Calculations on Sb substituting for Pb (site 2 of 2) in PbO (P212121) (1 in 16) with vdW-DF2 yield a calculated widest gap near the Fermi level of 1.893 eV and a calculated gap between filled and empty levels of 0.000 eV. As measured, undoped PbO (tetragonal alpha-PbO, P4/nmm) has a band gap of 1.9 eV (optical measurement).
With MGGAC, we obtain for N substituting for O (next to 2 Ti and 1 V) in WTi2VO8 (Cmmm) (1 in 16) (remark: not the ground state) a density of states within about 0.4 eV of the Fermi level of 0.235 states/eV per atom, a spin polarisation near the Fermi level of 47.89 %, a net spin moment of the cell of 5 μB and a largest spin moment on one atom of 2.056 μB.
Calculations on the (0001) surface plane of Ag$_{8}$Cu (No. 148) (20.8-Å-thick slab) with HISS yield a calculated band gap of 0.00 eV.
Calculations on the (1 1 0) surface plane of PdAuSn (No. 107) (10.0-Å-thick slab) with HSE12s yield a calculated band gap of 0.00 eV.
Calculations on Fe substituting for In (site 4 of 4) in In$_{2}$BAs$_{3}$ (No. 156) (on 1 of 16 sublattice sites) with AM05 (remark: doubtful: the moment doesn't fit the electron count, so bands are partly filled on this k-mesh) yield a net spin moment of the cell of 3.436 μB and a largest spin moment on one atom of 2.825 μB.
Calculations on a neutral Ir vacancy (site 1 of 3) in V2Ru3Ir3 (Pm) (32-atom cell, from the pure elements) with LDA (remark: doubtful: it includes the strain energy of another functional's geometry) yield a formation energy of 3.65 eV.
Calculations on a neutral Se vacancy defect (site 7 of 9) in Hf$_{3}$Zr$_{2}$SSe$_{9}$ (No. 156) (45 atoms/cell) with LDA yield a calculated gap between filled and empty levels of 0.000 eV.
With HSE06, we obtain for the (1 0 0) surface plane of BeHg$_{3}$Te$_{4}$ (No. 121) (6.3-Å-thick slab) a mean distance to the nearest neighbour of 2.526 Å, a distance between the film's outermost nuclei of 7.329 Å and a shortest distance between two atoms of 2.415 Å.
With r2SCAN+D3(BJ), we obtain for a freestanding sheet of Sb$_{2}$SSe$_{2}$ (No. 160) (1 monolayer) a mean electron effective mass of 0.14 electron masses.
With B3PW91, we obtain for TlCdF$_{2}$Cl (No. 99) a calculated widest gap near the Fermi level of 3.975 eV and a calculated gap between filled and empty levels of 3.975 eV.
Calculations on a neutral Ge vacancy defect in Si$_{2}$GeSn (No. 24) (32 atoms/cell) with HSE06 yield a calculated gap between filled and empty levels of 0.000 eV.
Calculations on a (001) film of RbTiSe2 (about 8 Å thick (on the ordered crystal's own axes)) with GGA-PBEsol yield an ionization potential of 3.95 eV.
With GGA-PBEsol, we obtain for Zr2Sn (I4/mcm) a bulk modulus of 112 GPa.
Calculations on the (11$\bar{2}$0) surface plane of Ba$_{2}$CuZn (No. 160) (6.7-Å-thick slab) with r²SCAN yield a mean distance to the nearest neighbour of 2.860 Å, a distance between the film's outermost nuclei of 4.600 Å and a shortest distance between two atoms of 2.425 Å.
With HSE06, we obtain for the (100) surface of V2Al3 (P4/m) (9.0 Å film) a calculated band gap of 0.00 eV.
Calculations on the (010) surface of BaCaCdAs2 (Cmc21) (8.8 Å film) with HISS yield a calculated smallest direct gap of 1.215 eV.